Calculated properties

Calculations on monoclinic Pb2CrF7(011) surface [P2_1/c] (terminated by F over F, F, Cr, F, Pb and F) with r2SCAN+U yield a moment within spheres of topmost atoms (Cr) of 2.30 μB.
With r2SCAN with HSE06 band edges, we obtain for a Si-on-vanadium substitution in brannerite-type ZnV2O6 (remark: further charges may be stable) a unpaired electrons (charge +2) of 1, a unpaired electrons (charge 0) of 1 and a unpaired electrons (charge -1) of 0.00.
With DFT (r2SCAN), we obtain for a random alloy of Gd0.75Y1.25Ti2O7 [Fd-3m] a formation energy of -3.6 eV/atom.
Calculations on hexagonal Y3Ni2In3(11-21) surface [P-62m] (terminated by half a layer of In over 2 Ni) with DFT (r2SCAN) yield a work function of 3.6 eV.
Calculations on interstitial H in monoclinic SbAs3Se6 [P2_1/m] (under the most favorable growth conditions for the defect) with r2SCAN+rVV10 with HSE06 band edges yield a formation energy with Fermi level at valence band top (charge +1) of 0.65 eV and a formation energy with Fermi level at valence band top (charge -1) of 2.06 eV.
Calculations on the Zn self-interstitial in cubic ordered Mg0.25Zn0.75S [P-43m] (under the most favorable growth conditions for the defect) with r2SCAN with HSE06 band edges (remark: further charges may be stable) yield a formation energy with Fermi level at valence band top (charge +2) of -1.84 eV, a formation energy with Fermi level at valence band top (charge 0) of 3.53 eV, a formation energy with Fermi level at valence band top (charge -1) of 7.05 eV, a formation energy with Fermi level at valence band top (charge -2) of 10.89 eV and a formation energy with Fermi level at valence band top (charge -3) of 15.16 eV.
Calculations on a self-trapped electron in alpha-SrSiO3 [C2/c] with DFT (r2SCAN) (remark: no self-trapped carrier was found) yield a trapping energy of 0.00 eV.
Calculations on the Hf–O complex (Hf_{Al}–O_{N}) in wurtzite AlN [P6_3mc] with hybrid DFT (HSE06) (remark: shallow levels aren't counted) yield a highest stable charge of 2 e and a lowest stable charge of -2 e.
With r2SCAN with HSE06 band edges, we obtain for Zn vacancy in Zn4O(AsO4)2 [P21/c] (site 4e at 0.29 0.74 0.96) a transition level above valence band (-1/-2) of 1.65 eV and a transition level below conduction band (-1/-2) of 2.15 eV.
Measurements on Y3Al5O12 (Ia-3d) find a volume of 10.83 Å³/atom (diffraction). Calculations on YAG (Y3Al5O12) [Ia-3d] with DFT (r2SCAN) yield a volume of 11 Å³/atom.
With DFT (r2SCAN), we obtain for a random alloy of NbNi0.75Cr0.25P [Pnma] a volume of 13 Å³/atom.
With r2SCAN with HSE06 band edges, we obtain for a missing Se atom in rhombohedral ZnAlAsSe [R3m] (remark: further charges may be stable) a zero phonon line (electron capture at charge +2) of 1.25 eV, a relaxation energy (electron capture at charge +2) of 0.65 eV, a mean phonon energy (electron capture at charge +2) of 15 meV, a lower bound on the Huang Rhys factor (electron capture at charge +2) of 43.5, a classical barrier to nonradiative capture (electron capture at charge +2) of 0.14 eV and an emission peak if radiative (electron capture at charge +2) of 0.61 eV.